Computed values

* MnFePd6 [#123], in the unit cell of MnFeNi6: RPBE theoretical band gap 0.00 eV
* epsilon-Fe: GGA-PBE cell volume per atom 10.3 Å^3/atom; vs experiment: Fe (Im-3m): volume = 11.78 Å³/atom (298 K, diffraction)
* LaYAl2O6 [R32], +1.2% uniaxial strain along [11-20]: r²SCAN+D3(BJ) (remark: without LO-TO splitting) highest Γ-point phonon frequency 769 cm^-1
* SrCuSb [P63/mmc], +3% biaxial strain in the (0001) plane: r²SCAN unit-cell parameter a 4.649 Å, c-axis lattice parameter 8.718 Å, density 5.554 g/cm^3, average distance from each atom to its closest neighbor 2.942 Å, shortest Sb nearest-neighbour distance 2.684 Å, longest Sb–neighbour distance in the first coordination sphere 2.684 Å; vs experiment: unstrained SrCuSb (P63/mmc): a = 4.527, c = 8.752 Å (powder, X-ray diffraction)